Simulation summary

Formula & Symmetry & System & Functional & Remark & Result & measured \\
\hline
VTiCN & P4/mmm & - & DFT (PBEsol) & - & mean atomic volume 9.1 Å³/atom & - \\
TiSiC2 & R3m, no. 160 & +1.6% uniaxial strain along [11-20], other dimensions held & DFT (PBEsol) & - & calculated smallest valence-to-conduction band gap at the same k-point 1.358 eV & - \\
Ga2Al3P4As & R3m & - & PET-OMAD-S (machine-learned potential) & - & mean atomic volume 20.8 Å³/atom & - \\
CuNiCo2 & R3m, no. 160 & +2.4% biaxial strain in the (10-10) plane, other dimensions held & DFT (PBEsol) & - & mean nearest-neighbour distance 2.450 Å; shortest bond length from Ni to its first coordination sphere 2.474 Å; longest center-to-vertex distance in the Ni coordination polyhedron 2.566 Å & - \\
ordered Hf0.5Zr0.5O2 & P21, no. 4 & -3.6% biaxial strain in the (001) plane & PBE0@PBE & - & calculated smallest valence-to-conduction band gap at the same k-point 6.754 eV & - \\
In2TiAlSbAs3 & Cm & - & MACE-MPA-0 (machine-learned potential) & - & mean atomic volume 28.2 Å³/atom & - \\
ZrGe2SiO8 & Cmm2 & - & revPBE & - & calculated smallest valence-to-conduction band gap at the same k-point 2.349 eV & - \\
ScGaAlInO6 & R3 & +1.5% uniaxial strain along [0001] & DFT-LDA & - & unit-cell edge length a 5.096 Å; c 13.80 Å; ρ_calc 5.658 g/cc; mean nearest-neighbour distance 1.950 Å; shortest bond length from O to its first coordination sphere 1.902 Å; longest center-to-vertex distance in the O coordination polyhedron 2.264 Å & - \\
VTaO5 & Pmn21, no. 31 & - & AM05 & - & calculated smallest valence-to-conduction band gap at the same k-point 1.815 eV & - \\
SnPtSSe3 & - & sheet & DFT (PBE) & - & conduction-band effective mass 0.49 m₀ & - \\
GaSc2N3 & P-3m1, no. 164 & - & DFT (PBE) & - & C13 91.12 GPa; C33 410.5 GPa; C44 85.97 GPa; ν_H 0.280; polycrystalline longitudinal sound velocity 8.156 km/s; transverse elastic wave velocity in the polycrystal 4.507 km/s & - \\
Hf2CaSrO6 & P4/mmm, no. 123 & - & DFT (PBE) & - & ρ_calc 6.894 g/cc; mean nearest-neighbour distance 2.230 Å; unit-cell edge length a 5.827 Å; c 4.120 Å; mean bond length between the Hf site and its 6 nearest neighbours 2.060 Å & - \\
tetragonal rutile SnO2 & - & +1.2% biaxial strain in the (110) plane & SevenNet-l3i5 (machine-learned potential) & without LO-TO splitting & maximum zone-center phonon frequency (no LO-TO splitting) 705 cm-1 & unstrained SnO2 (P42/mnm): highest zone-centre phonon 781 cm⁻¹ (Raman) \\
Mo2WHfN4 & C2/m, no. 12 & +2% biaxial strain in the (001) plane & DFT (r2SCAN) & - & longest center-to-vertex distance in the W coordination polyhedron 2.227 Å; strain perpendicular to the (001) plane -1.188 % & - \\
AlGaNP & P3m1, no. 156 & - & PET-OMat-S (machine-learned potential) & - & Voigt–Reuss–Hill shear modulus 60.14 GPa; E_VRH 152.8 GPa; C11 190.6 GPa; C12 65.75 GPa; C13 64.60 GPa; C33 229.5 GPa & - \\
MoTe2 & - & two-dimensional crystal & DFT (PBE) & - & average DOS within approximately ±0.2 eV of the Fermi level 0.236 states/eV per atom & - \\
NbTaCs2O6 & P4/mmm, no. 123 & - & RPBE & without LO-TO splitting & maximum zone-center phonon frequency (no LO-TO splitting) 615 cm-1 & - \\
AlGa2N3 & Cc, no. 9 & - & PBE+D3(BJ) & doubtful: it includes the strain energy of another functional's geometry & ΔE relative to the Imm2 configuration -0.090 meV per atom & - \\
PbGeO3 & Pm-3m, no. 221 & - & hybrid DFT (HSE06) & - & calculated bandgap 0.92 eV & PbGeO3 (phase not stated): optical gap 3.94 eV (powder, nanostructure, flower-like microstructures of nanorods 100-300 nm wide, optical absorption edge) \\
GeSb2S4 & I-4m2, no. 119 & - & rev-vdW-DF2 & - & formation enthalpy -0.28 eV/atom & - \\
In2SbCl & Pmn21, no. 31 & -1% uniaxial strain along [010] & HSE06@PBE & - & calculated bandgap 0.47 eV & - \\
CaAl2ZrO6 & P4/mmm & - & MACE-MPA-0 (machine-learned potential) & - & formation enthalpy -3.03 eV/atom & - \\
PbTaSe2 & P-6m2, no. 187 & +4.5% shear strain between [0001] and [1-100] & DFT (PBE) & - & mean nearest-neighbour distance 2.730 Å; shortest bond length from Se to its first coordination sphere 2.608 Å; longest center-to-vertex distance in the Se coordination polyhedron 2.611 Å & - \\
CuNiCo & Imm2, no. 44 & - & SevenNet-l3i5 (machine-learned potential) & - & formation enthalpy 0.07 eV/atom & - \\